formula  symmetry  system  method  remark  result  experimental value
Zr3Pd4P4  Immm  Te substitutional on P (Te_{P}) (8-fold site), 1 in 12  r²SCAN  -  density of states within about 0.4 eV of the Fermi level 0.373 states/eV per atom  -
ScTiIr  P31m  -  HSE06  -  density of states within about 0.4 eV of the Fermi level 0.752 states/eV per atom  -
YAgAl  P31m  -  r²SCAN  -  density of states within about 0.4 eV of the Fermi level 0.542 states/eV per atom  -
Ag2NiO2  R-3m  N substitutional on O (N_{O}), 12.5% N  mBEEF  -  density of states within about 0.4 eV of the Fermi level 0.282 states/eV per atom; spin polarisation near the Fermi level 66.49 %; largest spin moment on one atom 1.174 μB  -
BaSr4Ca8  C2/m  -  r2SCAN+SOC  -  density of states within about 0.4 eV of the Fermi level 1.169 states/eV per atom  -
CePd2Al3  P6/mmm  -  r²SCAN  -  density of states within about 0.4 eV of the Fermi level 0.925 states/eV per atom; spin polarisation near the Fermi level 48.30 %; largest spin moment on one atom 0.707 μB  ordered moment = 0.47 μB (for Ce, at a low temperature, by neutron diffraction, on an annealed polycrystal)
NiSi  Pmmn  -  r2SCAN+rVV10  -  density of states within about 0.4 eV of the Fermi level 0.255 states/eV per atom  -
Ta2Nb3VGe4  Amm2  -  r²SCAN  -  density of states within about 0.4 eV of the Fermi level 0.575 states/eV per atom; energy of mixing from TaNb2Ge2 and TaV2Ge2 in the P4/mbm structure 11.37 meV/atom  -
Pb2ZrNbO6  R3m  Cu substitutional on Pb (Cu_{Pb}) (site 1 of 2), 1 in 8  r²SCAN  -  density of states within about 0.4 eV of the Fermi level 0.328 states/eV per atom  -
Mg2Y3  P4/mmm  neutral Mg vacancy defect (Vac_{Mg}) (site 1 of 2), 40-atom cell  HSE06  -  density of states within about 0.4 eV of the Fermi level 0.997 states/eV per atom  -
Ba5V5O14  P-3m1  Mo substitutional on vanadium (Mo_{V}) (site 2 of 3), 1 in 5  r²SCAN  -  density of states within about 0.4 eV of the Fermi level 0.306 states/eV per atom; spin polarisation near the Fermi level 91.38 %; net spin moment of the cell 6 μB; largest spin moment on one atom 1.813 μB  -
GeSi9C2  Pmm2  -  HSE06  -  density of states within about 0.4 eV of the Fermi level 0.023 states/eV per atom  -
Pt2NiAl3  R3m  Ga substitutional on Al (Ga_{Al}) (site 2 of 3), 16.7% Ga  HSE06  -  density of states within about 0.4 eV of the Fermi level 0.347 states/eV per atom  -
Zr3InN2  P63/mmc  neutral Zr vacancy defect (Vac_{Zr}) (3-fold site), 36-atom cell  r²SCAN  -  density of states within about 0.4 eV of the Fermi level 0.394 states/eV per atom  -
Mg4AuCu  I422  neutral antisite Au on the Mg sublattice (Au_{Mg}), 48-atom cell  GGA-PBEsol  -  density of states within about 0.4 eV of the Fermi level 0.360 states/eV per atom  -
Pu2RuOsB8  Amm2  -  r²SCAN  not the ground state  density of states within about 0.4 eV of the Fermi level 0.401 states/eV per atom; spin polarisation near the Fermi level 49.78 %; largest spin moment on one atom 4.679 μB; energy of mixing from PuOsB4 and PuRuB4 in the Cmmm structure -1.194 meV/atom  -